Calculated properties

PBEsol predicts that orthorhombic Ni-In compound Ni₅In₃ [No. 65] has an average volume per atom of 13.7 Å^3/atom.

PBEsol gives a (110)-oriented surface of tetragonal Co-Pt-Ni compound CoPt₄Ni [No. 123] (5.7 Å thick film) a vacuum work function of 5.49 eV.

HSE06+D3 predicts that a sheet of PdSnS4 [P2/m] (1 layer) has an average nearest-neighbour interatomic distance of 2.411 Å, a thickness between the outermost atoms of 2.799 Å, an a-axis lattice constant of 3.574 Å and a b lattice parameter of 6.145 Å.

HSE06+D3 gives Sb2SSeTe [P21/m] a ⟨dNN⟩ for Sb of 2.608 Å.

r²SCAN predicts that Co substituting for Rh (site 4 of 5) in monoclinic Rh₁₀GeAs₄ [No. 12] (1 out of 30) has an average DOS within approximately ±0.4 eV of the Fermi level of 0.444 states/eV per atom.

r2SCAN+D4 gives a 2D sheet of hexagonal InGaS₂ (indium gallium sulfide) [No. 186] (3-layer slab) a directionally averaged hole effective mass (harmonic mean) of 4.561 m_e.

r²SCAN gives a neutral vacancy on the P sublattice (site 1 of 3) in trigonal Ga₆N₂P₃As [No. 156] (36 atoms per supercell) an average outward displacement of the defect's nearest neighbors of -0.251 Å and a maximum atomic displacement in the host lattice of 0.271 Å.

PBEsol gives the (110) surface of ZrTaIr2 [P4/mmm] (8.4 Å film) a vacuum work function of 4.25 eV.

PBEsol gives tetragonal Ru-Sn compound Ru₅Sn₇ [No. 107] (remark: doubtful: the average over energy may be far from the value at the Fermi level itself, and can even change the other way) an average DOS within approximately ±0.4 eV of the Fermi level of 0.700 states/eV per atom.

MACE-MPA-0+D3(BJ) (machine-learned potential) predicts that a neutral Se-on-Te antisite (site 2 of 3) in monoclinic Hg₆SeTe₅ [No. 3] (24-atom cell, μi = μi(pure element)) has an E_form of -0.18 eV.

r2SCAN+D3(BJ) predicts that a sheet of TiS2 [C2/m] (1 layer) has an average nearest-neighbour interatomic distance of 2.419 Å, a thickness between the outermost atoms of 2.811 Å and an a-axis lattice constant of 3.410 Å.

MACE-MPA-0 (machine-learned potential) gives a neutral vacancy on the Zr sublattice (11-fold site) in orthorhombic Zr₃Ti₄As₄ (zirconium titanium arsenide) [No. 71] (33-atom cell, μi = μi(pure element)) an E_form of 2.15 eV.

vdW-DF-cx predicts that a neutral Mg vacancy (next to 3 S and 1 Te) in Mg2STe [R3m] (64-atom cell, from the pure elements) (remark: doubtful: it includes the strain energy of another functional's geometry) has an E_form of 4.13 eV.

r²SCAN predicts that the (110) surface of TaIr [I41/amd] (9.6 Å film) has a vacuum work function of 3.81 eV.

BLYP predicts that a (0001)-oriented surface of 9R elemental lithium (14.9 Å thick film) has a vacuum work function of 2.84 eV. Measurements on Li (bcc, Im-3m) find a work function of 2.9 eV (polycrystal, field emission).

r²SCAN predicts that a neutral vacancy on the Sn sublattice (site 2 of 4) in tetragonal Mg-La-Sn compound MgLa₂Sn₉ [No. 123] (24-atom cell, μi = μi(pure element)) has an E_form of 0.80 eV.

r2SCAN+D3(BJ) gives SnAu2F8 [P-1] an average volume per atom of 14.5 Å^3/atom.

HSE06 gives the (110) surface of HfZrMoIr [F-43m] (4.6 Å film) an average DOS within approximately ±0.2 eV of the Fermi level of 0.785 states/eV per atom.

PBEsol gives In substituting for Nb in A15 niobium-three-tin (1 out of 24) a substitution energy E_sub of 0.38 eV.

rVV10 predicts that a 2D sheet of orthorhombic CuAsSe₂ [No. 62] (1 layer thick) has a cleavage energy of 0.64 J m-2.

r²SCAN gives the (11-20) surface of Pt2NiSi4 [R-3m] (9.4 Å film) an average nearest-neighbour interatomic distance of 2.316 Å, a film thickness measured between the outermost atomic centers of 7.879 Å and a separation of the closest pair of atoms of 2.271 Å.

r2SCAN-L predicts that Si substituting for As in tetragonal ScPd₄As₂ (scandium palladium arsenide) [No. 136] (1 out of 8) (remark: doubtful: it includes the strain energy of another functional's geometry) has a substitution energy E_sub of -0.53 eV.

HSE06 predicts that monoclinic zirconium titanate [No. 8] has a calculated energy band gap of 4.55 eV. Measurements on ZrTiO4 (alloy, Pbcn) find a band gap of 3.65 eV (diffuse reflectance at room temperature).

r²SCAN predicts that P substituting for N (next to 3 In and 1 Sc) in trigonal Sc₂In₃AlN₆ (scandium indium aluminum nitride) [No. 157] (1 out of 18) has an a-axis lattice constant of 6.082 Å, a c lattice constant of 5.501 Å, a doped-site bond distance d_avg, averaged over the 4 nearest neighbours of 2.426 Å and a relative change in volume per atom of 2.945 %.